rutile SnO$_2$ (P4$_2$/mnm, tetragonal) by GGA-PBE => calculated maximum bandgap in the neighbourhood of the Fermi energy 0.995 eV, calculated energy separation between the highest filled and lowest empty states 0.995 eV [measured: band gap = 3.8 eV (rutile, powder, UV-vis-NIR diffuse reflectance)]
PtSSe (C2/m, monoclinic), nanosheet, 3 layers by LDA => EA 5.1 eV
Sc$_4$AlInN$_6$ (Cm, monoclinic) by PET-OMAD-S (machine-learned potential) => bulk modulus B 202 GPa
Ga$_3$NAs$_2$ (Imm2, orthorhombic) by GGA-PBEsol => calculated VBM–CBM gap 0.0 eV
baddeleyite-type HfO$_2$, bismuth replacing hafnium, 1 in 8 by GGA-PBE (remark: doubtful) => substitution energy E$_{sub}$ 8.3 eV
HfPtS$_2$Se$_2$ (Pm, monoclinic) by GGA-PBEsol => calculated VBM–CBM gap 0.5 eV
HfGeSi$_4$N$_8$ (R3m, rhombohedral) by GGA-PBE (remark: doubtful: it includes the strain energy of another functional's geometry) => formation enthalpy -0.7 eV atom⁻¹
Si-I, (001) facet, 16.3 Å film, hydrogen-capped by HSE06@PBE => calculated direct band gap 1.522 eV [measured: bulk Si (crystalline silicon, Fd-3m): smallest direct gap = 3.35 eV (E0' transition)]
Ta3Nb2Si2C3 (Imm2) by optB88-vdW => V/N 14 A^3/atom
SrCu$_2$N$_2$ (P2/m, monoclinic) by GGA-PBEsol => lowest q = 0 optical phonon frequency ν$_{opt}$ (minus sign if imaginary) 75.21 cm⁻¹
LiAgAu$_2$I$_8$ (P-1, triclinic), neutral iodine monovacancy (next to 1 Au and 2 Li), 24-atom cell by PBEsol+D3(BJ) (remark: doubtful: the moment doesn't fit the electron count, so bands are partly filled on this k-mesh) => net μ$_{spin}$ per cell 0.680 μ_B, largest single-site spin moment (m$_{max}$) 0.111 μ_B
NiSi (Pmmn), (100) surface, 8.9 Å film by vdW-DF-C09 => density of states within about 0.2 eV of the Fermi energy 0.393 states/eV per atom
HfNbC$_2$ (R-3m, rhombohedral), neutral niobium monovacancy, 28-atom cell by GGA-PBEsol => density of states within about 0.4 eV of the Fermi energy 0.264 states/eV per atom
Cd$_2$Zn$_3$S$_4$Te (R3m, rhombohedral), (11-20) facet, 4.1 Å film by revPBE+D3 => EA 2.9 eV
Pt$_3$SiGe (Cmcm, orthorhombic) by PW91 (remark: doubtful: it includes the strain energy of another functional's geometry) => formation enthalpy -0.5 eV atom⁻¹
D023 ZrAl$_3$ (I4/mmm, tetragonal) by r²SCAN+D3(BJ) => V/N 17 A^3/atom [measured: volume = 17.26 Å³/atom (diffraction)]